Calculations on monoclinic ZrHf2CN2 (C2/m, #12) with HSE12s yield an electronic density of states near the Fermi level (within about 0.4 eV) of 0.213 states/eV per atom.
Calculations on monoclinic Pd4Pt6Si5 (C2, #5) with HSE03 yield an electronic density of states near the Fermi level (within about 0.4 eV) of 0.274 states/eV per atom.
Calculations on Nb substituting for Mo in Ta3W2Mo (P3m1) (1 in 6) with PBEsol yield an electronic density of states near the Fermi level (within about 0.4 eV) of 0.753 states/eV per atom.
Calculations on tetragonal In2CuPd9 (P4/mmm, #123) with HSE06 yield an electronic density of states near the Fermi level (within about 0.4 eV) of 0.547 states/eV per atom.
Calculations on orthorhombic Al8NiTa2Ti (Fmmm, #69) with r2SCAN yield an electronic density of states near the Fermi level (within about 0.4 eV) of 0.445 states/eV per atom.
Calculations on barium replacing strontium in orthorhombic SnMg4Sr2Ge3 (C222, #21) (site fraction 1/6) with PBEsol (remark: doubtful) yield an electronic density of states near the Fermi level (within about 0.4 eV) of 0.192 states/eV per atom.
Calculations on neutral zinc on the magnesium site in trigonal AlZnAu2Mg (P3m1, #156) (30 atoms per supercell) with WC yield an electronic density of states near the Fermi level (within about 0.4 eV) of 0.245 states/eV per atom.
With HSE06, we obtain for a neutral magnesium vacancy (14-fold site) in rhombohedral CuAuRh2Mg4 (R-3m, #166) (32 atoms per supercell) an electronic density of states near the Fermi level (within about 0.4 eV) of 0.295 states/eV per atom.
With HSE06, we obtain for La substituting for U in U2Co2In (P4/mbm) (1 in 12) an electronic density of states near the Fermi level (within about 0.4 eV) of 0.662 states/eV per atom.
Calculations on La substituting for Ba (site 2 of 2) in Ba3NbFe2O9 (P-3m1) (11.1% La) with PBEsol (remark: doubtful: the cells may differ in a second way, such as a distortion that only some of them made, so their differences needn't come from the stated change) yield an electronic density of states near the Fermi level (within about 0.4 eV) of 0.222 states/eV per atom, a spin polarization near the Fermi level of -75.86 %, a M_tot per cell of 20.01 μ_B and a largest on-site spin moment of 3.357 μ_B.
Calculations on a neutral Ni vacancy in Rb4NiO4 (C2/m) (36-atom cell) with HSE06 yield an electronic density of states near the Fermi level (within about 0.4 eV) of 0.131 states/eV per atom, a spin polarization near the Fermi level of -88.70 %, a M_tot per cell of 10 μ_B and a largest on-site spin moment of 1.161 μ_B.
With HSE06, we obtain for N substituting for C in Nb4InC2Se (P-6m2) (12.5% N) an electronic density of states near the Fermi level (within about 0.4 eV) of 0.348 states/eV per atom.
Calculations on Si8Ge5Sn3 (Cm) with LDA yield an electronic density of states near the Fermi level (within about 0.4 eV) of 0.104 states/eV per atom.
Calculations on Pd substituting for Cu in ScNiCu (I4mm) (1 in 9) with r2SCAN+rVV10 yield an electronic density of states near the Fermi level (within about 0.4 eV) of 0.680 states/eV per atom.
Calculations on osbornite (titanium(III) nitride) with vdW-DF3-opt2 yield an electronic density of states near the Fermi level (within about 0.4 eV) of 0.416 states/eV per atom.
Calculations on Pt substituting for Pd (site 1 of 3) in Pd4NiCuSn2 (Pmmm) (12.5% Pt) with rVV10 yield an electronic density of states near the Fermi level (within about 0.4 eV) of 0.393 states/eV per atom.
With BEEF-vdW, we obtain for θ-manganese mononitride (I4/mmm, #139) an electronic density of states near the Fermi level (within about 0.4 eV) of 0.411 states/eV per atom and a largest on-site spin moment of 3.267 μ_B. When MnN (theta-MnN, tetragonally distorted NaCl type, I4/mmm) is measured, the ordered moment is 3.3 μB (for Mn, 300 K, neutron powder diffraction).
Calculations on orthorhombic Ga2PtZr (Pnma, #62) with PBEsol yield an electronic density of states near the Fermi level (within about 0.4 eV) of 0.249 states/eV per atom, a Voigt–Reuss–Hill shear modulus of 79.00 GPa, a Hill-averaged Young's modulus of 201.3 GPa, a VRH Poisson's ratio of 0.274, a polycrystalline longitudinal sound velocity of 4.857 km/s and a S-wave velocity of the polycrystalline material of 2.709 km/s.
Calculations on orthorhombic CuAg4Li (Amm2, #38) with LDA yield an electronic density of states near the Fermi level (within about 0.4 eV) of 0.290 states/eV per atom.
With rVV10, we obtain for a neutral tantalum vacancy (4-fold site) in triclinic W2Ta2S7Te (P1, #1) (24 atoms per supercell) (remark: doubtful: it relaxed to a cell whose proportions differ from the given one's by over 8%) an electronic density of states near the Fermi level (within about 0.4 eV) of 0.423 states/eV per atom.
Calculations on arsenic replacing antimony in rhombohedral Ti2SbS (R3m, #160) (site fraction 1/16) with r2SCAN yield an electronic density of states near the Fermi level (within about 0.4 eV) of 0.679 states/eV per atom.
Calculations on aluminum replacing molybdenum (site 1 of 2) in delta3-molybdenum mononitride (site fraction 1/16) with LDA yield an electronic density of states near the Fermi level (within about 0.4 eV) of 0.433 states/eV per atom.
With HSE06, we obtain for scandium replacing niobium in hexagonal Nb3Te4 (P63/m, #176) (16.7% Sc-doped) an electronic density of states near the Fermi level (within about 0.4 eV) of 0.301 states/eV per atom.
Calculations on Mo6Cr7 (R-3m) with HISS yield an electronic density of states near the Fermi level (within about 0.4 eV) of 0.679 states/eV per atom.
With r2SCAN+SOC, we obtain for titanium replacing silicon in α-iron disilicide (site fraction 1/16) an electronic density of states near the Fermi level (within about 0.4 eV) of 0.398 states/eV per atom.
With r2SCAN, we obtain for a neutral Sn vacancy (2-fold site) in CaFeSn3 (I4mm) (25-atom cell) an electronic density of states near the Fermi level (within about 0.4 eV) of 0.543 states/eV per atom, a spin polarization near the Fermi level of -33.58 %, a M_tot per cell of 12.17 μ_B and a largest on-site spin moment of 2.822 μ_B.
With LDA, we obtain for hexagonal Al3Cu2Y (P6/mmm, #191) an electronic density of states near the Fermi level (within about 0.4 eV) of 0.278 states/eV per atom.
With LDA, we obtain for monoclinic Ge5Te6 (C2/m, #12) an electronic density of states near the Fermi level (within about 0.4 eV) of 0.523 states/eV per atom.
With TM, we obtain for cubic Cr4TaSc (F-43m, #216) an electronic density of states near the Fermi level (within about 0.4 eV) of 0.664 states/eV per atom.
Calculations on a neutral vanadium vacancy in hexagonal Ir3VCa2 (P63/mmc, #194) (36 atoms per supercell) with r2SCAN yield an electronic density of states near the Fermi level (within about 0.4 eV) of 0.678 states/eV per atom.
Calculations on a neutral sulfur vacancy (4-fold site) in picotpaulite (TlFe2S3) (24 atoms per supercell) with WC yield an electronic density of states near the Fermi level (within about 0.4 eV) of 0.878 states/eV per atom, a spin polarization near the Fermi level of 10.11 % and a largest on-site spin moment of 2.379 μ_B.
Calculations on lithium replacing gallium in tetragonal GaPd3Ca2Ge4 (P-4m2, #115) (site fraction 1/4) with HSE06 yield an electronic density of states near the Fermi level (within about 0.4 eV) of 0.335 states/eV per atom.